- AgBiS in Pnma: r2SCANh calculated band gap 0.59 eV
- MgCu2GeTe2Se2 in Fmm2: HSE06 calculated band gap 0.93 eV
- Sr3Ca3GeS8 in R-3m: HSE06 calculated band gap 1.55 eV
- AgSSeY in P3m1, -1% (0001) biaxial strain: r2SCANh calculated band gap 2.64 eV
- BeHMgSb in P3m1: LAK calculated band gap 0.00 eV
- AuPd<sub>2</sub> in Immm: LDA calculated band gap 0.00 eV
- WPtCd in P4/nmm, +3% biaxial strain in the (001) plane: PBEsol calculated band gap 0.00 eV
- wurtzite CdS in P63mc, +2.25% shear strain between [0001] and [1-100]: GLLB-SC calculated band gap 2.36 eV [lab value: unstrained CdS (P63mc): band gap = 2.58 eV (at 1.3 K)]